DFT results

ZrSiO$_4$ in I4$_1$md
functional: BLYP
remark: doubtful: it includes the strain energy of another functional's geometry
formation energy: -2.85 eV per atom
expt.: ZrSiO4 (zircon, I41/amd): formation enthalpy = -2023.8 kJ/mol (298 K)

MoNbO$_4$ in Cmmm
functional: r2SCAN+D3(BJ)
remark: doubtful: it includes the strain energy of another functional's geometry
formation energy: -2.35 eV per atom

MoWO$_5$ in Amm2, -1% biaxial strain in the (100) plane
functional: PBE
volume: 13.2 Å³ per atom

rock-salt TiN in Fm$\bar{3}$m, +2% biaxial strain in the (001) plane
functional: GFN1-xTB (tight binding)
volume: 9.4 Å³ per atom
expt.: unstrained TiN (Fm-3m): volume = 9.49 Å³/atom (diffraction)

Al$_2$Ta$_3$HfC$_2$ in P3m1
functional: PBE
volume: 14.9 Å³ per atom

CoMgGeO$_4$ in Imma
functional: HSE06
calculated band gap: 3.28 eV

Li$_3$Ag in P6$_3$/mmc
functional: PBE
remark: doubtful
density of states within about 0.2 eV of the Fermi level: 0.388 states/eV per atom

Sn$_2$OF$_2$ in C2/m, -1.5% uniaxial strain along [001]
functional: rev-vdW-DF2
energy relative to the unstrained cell: 0.445 meV/atom
uniaxial stress, positive in tension: -0.477 GPa

CuAu-I InAlAs$_2$, +1.6% uniaxial strain along [110]
functional: PET-OMAD-S (machine-learned potential)
volume: 25.5 Å³ per atom

GaInY$_2$O$_6$ in P$\bar{6}$m2, on the lattice of Sc2InGaO6
functional: PBEsol
mean distance to the nearest neighbour: 2.004 Å
mean distance from the Y site to its 6 nearest neighbours: 2.207 Å

Sb$_2$Se$_3$, 2D sheet
functional: PW91
electron affinity: 4.34 eV

In$_2$Ba$_2$O$_5$ in Pmm2
functional: PBEsol
energy relative to the Ima2 structure: 56.32 meV/atom

beta-CuCl, +3% biaxial strain in the (0001) plane
functional: LDA
lowest optical phonon at the zone centre (negative if imaginary): 24.69 cm⁻¹

Zn$_3$HgCdS$_5$ in R3m, +0.8% biaxial strain in the (0001) plane
functional: PET-OMat-S (machine-learned potential)
volume: 22.9 Å³ per atom

WMoO6 in Pm, -1.2% uniaxial strain along [010]
functional: rVV10
lowest optical phonon at the zone centre (negative if imaginary): 80.59 cm⁻¹

rutile TiO$_2$, -3% biaxial strain in the (001) plane, other dimensions held
functional: r²SCAN
mean electron effective mass: 0.84 electron masses
expt.: unstrained TiO2 (anatase, I41/amd): electron mass = 1 m_e (single crystal)

MgCdZn2S4 in Cm
functional: MACE-MPA-0 (machine-learned potential)
shear modulus (Hill average): 23.26 GPa
Young's modulus (Hill average): 61.91 GPa

Pb$_7$S$_4$Se$_3$ in R3m
functional: PBE
density: 7.619 g/cm³
mean distance to the nearest neighbour: 3.034 Å
lattice constant a: 4.307 Å
lattice constant c: 73.88 Å

W3MoO12 in P4/mmm
functional: HSE06@PBE
calculated band gap: 1.80 eV

Hf$_4$CN$_3$ in Cmmm, +1.5% uniaxial strain along [100]
functional: PET-MAD-S 1.6 (machine-learned potential)
volume: 12.0 Å³ per atom

CdZn3S4 in Pm
functional: PBEsol
volume: 20.5 Å³ per atom

Sb$_4$S$_3$SeTe$_2$, 2D sheet, +2.4% uniaxial strain in its plane, at right angles to a shortest lattice vector
functional: PBEsol
lattice constant a: 3.994 Å
lattice constant b: 7.107 Å
mean distance to the nearest neighbour: 2.763 Å
height between the outermost atoms: 6.892 Å
shortest distance from S to its first shell of neighbours: 2.615 Å
longest distance from S to its first shell of neighbours: 3.020 Å

MgTi in Pm$\bar{3}$m
functional: PBEsol
formation energy: 0.29 eV per atom

HfSeO, 2D sheet
functional: PBEsol
remark: doubtful
electron affinity: 2.60 eV

NiCu2Li in P4/mmm
functional: PET-OMat-S (machine-learned potential)
remark: without LO-TO splitting
highest zone-center phonon frequency: 435 cm⁻¹

TiSiC$_2$ in P6$_3$mc, -1.6% biaxial strain in the (11-20) plane
functional: SCAN
calculated smallest direct gap: 1.476 eV

Si, 2D sheet
functional: SevenNet-l3i5 (machine-learned potential)
mean in-plane Young's modulus of the sheet: 76.11 N/m

InGaO3 in R32
functional: LDA
mean electron effective mass: 0.17 electron masses

YV3O6 in R3
functional: PBE
net magnetic moment: 0.60 μB per atom

Mg4Se3S in Pm-3m, +1.2% shear strain between [001] and [110]
functional: GW (G0W0 from PBE)
calculated smallest direct gap: 2.916 eV

Sb4S3Te3, sheet, +1% biaxial strain in its plane
functional: LAK
remark: doubtful
electron affinity: 5.00 eV

fluorite-type SnO$_2$
functional: rigid-ion Morse (force field)
energy relative to the P6222 structure: -209.2 meV/atom